Computed values

Calculations on CaTa2O6 (Pbcn, No. 60) with r2SCAN yield a formation enthalpy of -3.27 eV per atom.
Calculations on orthorhombic Sb2Se3 with r2SCAN+rVV10 yield a formation enthalpy of -0.29 eV per atom. Experimentally, it has a formation enthalpy of -128 kJ/mol, or -0.265 eV per atom (at 298.15 K, by direct synthesis calorimetry).
With r2SCAN, we obtain for TiRe3Ru2B9 (P-62m) a formation enthalpy of -0.36 eV per atom.
With r2SCAN+rVV10, we obtain for RbLaIn4I8 (I-4, No. 82) a formation enthalpy of -1.02 eV per atom.
Calculations on SnBr2 (P-3m1) with r2SCAN yield a formation enthalpy of -0.79 eV per atom. When SnBr2 (Pnma) is measured, the formation enthalpy is -63.6 kcal/mol, or -0.919 eV/atom (single crystal, 298 K).
With r2SCAN, we obtain for BaSr4Ti8Sn3O24 (Pmm2, No. 25) a formation enthalpy of -3.08 eV per atom.
Calculations on Ga4BiSb3 (R3m, No. 160) with r2SCAN yield a formation enthalpy of -0.18 eV per atom.
Calculations on TiW4Si3 (I4/mcm, No. 140) with r2SCAN yield a formation enthalpy of -0.23 eV per atom.
With r2SCAN, we obtain for K3NaSr3Mn12Ga4As14Te2 (P-3m1) a formation enthalpy of -0.69 eV per atom.
With r2SCAN, we obtain for Be3Hf2O7 (P-421m, No. 113) a formation enthalpy of -3.26 eV per atom.
With r2SCAN, we obtain for Na4RhH4 (I4/m, No. 87) a formation enthalpy of -0.26 eV per atom.
Calculations on V3AlH (P42/mnm) with r2SCAN yield a formation enthalpy of -0.25 eV per atom.